Simulation summary

* mohite (dicopper tin trisulfide): GGA-PBEsol ΔEf -0.38 eV per atom [measured: formation enthalpy = -263.8 kJ/mol (powder, measured enthalpy of 2CuS + SnS reaction)]
* Ba₈Pt₃Pd₂ (space group C2/m): r²SCAN ΔEf -0.64 eV per atom
* Ca₃AuIn₃SiGe (space group P6̄): optB86b-vdW (remark: doubtful: it includes the strain energy of another functional's geometry) ΔEf -0.58 eV per atom
* Hf₂ZrC₂N (space group P3̄m1): r²SCAN ΔEf -1.43 eV per atom
* Sr3Hg2SnGe (space group C2/c): SG4 (remark: doubtful: it includes the strain energy of another functional's geometry) ΔEf -0.55 eV per atom
* AgSn₂Sb (space group R3̄m): GGA-PBEsol ΔEf 0.04 eV per atom
* CsKO (space group C2/m): LDA (remark: doubtful: it includes the strain energy of another functional's geometry) ΔEf -1.15 eV per atom
* Mg₃YLu₂Ir₂Au (space group Amm2): PET-MAD-S 1.6 (machine-learned potential) ΔEf -0.73 eV per atom
* Lu₂PbCl₂ (space group R3̄m), two-dimensional structure, 1 layer: vdW-DF-cx (remark: doubtful: it includes the strain energy of another functional's geometry) ΔEf -1.36 eV per atom
* BaPdIn (space group P2₁3): PET-OMat-S (machine-learned potential) ΔEf -0.58 eV per atom
* MoPd2Si3 (space group Pmc21): PET-OMAD-S (machine-learned potential) ΔEf -0.61 eV per atom
* Ca₂ZnNAs (space group P2₁/m): HSE ΔEf -0.94 eV per atom
* TiAl2 (space group P63/mmc): BEEF-vdW (remark: doubtful: it includes the strain energy of another functional's geometry) ΔEf -0.35 eV per atom
* NbBSe (space group R3̄m), two-dimensional structure, 1 layer: r²SCAN+D3(BJ) ΔEf -0.88 eV per atom
* LaScO3 (space group P21/m): r²SCAN ΔEf -3.74 eV per atom
* Hf₄Zr₂VSb₂ (space group Amm2): MACE-MPA-0 (machine-learned potential) ΔEf -0.36 eV per atom
* SnGe₂SiS₈ (space group P2): r²SCAN ΔEf -0.51 eV per atom
* Sr₄As₂ClBr (space group P2/m): r²SCAN ΔEf -1.93 eV per atom
* MgRh₃In₂ (space group Cmmm): r²SCAN ΔEf -0.58 eV per atom
* CuZnBi (space group F4̄3m): r²SCAN+SOC (remark: doubtful: it includes the strain energy of another functional's geometry) ΔEf 0.14 eV per atom
* Lu2Si2O7 (space group P21/c): r²SCAN+rVV10 ΔEf -3.54 eV per atom
* Tl2HgSiSe4 (space group I-42m): MACE-MPA-0 (machine-learned potential) ΔEf -0.41 eV per atom
* CaMn₄Ge₆ (space group I4̄2m): r²SCAN (remark: doubtful) ΔEf -0.05 eV per atom
* Pd6Cu3AgSb2 (space group Cm): r²SCAN (remark: doubtful: it includes the strain energy of another functional's geometry) ΔEf -0.23 eV per atom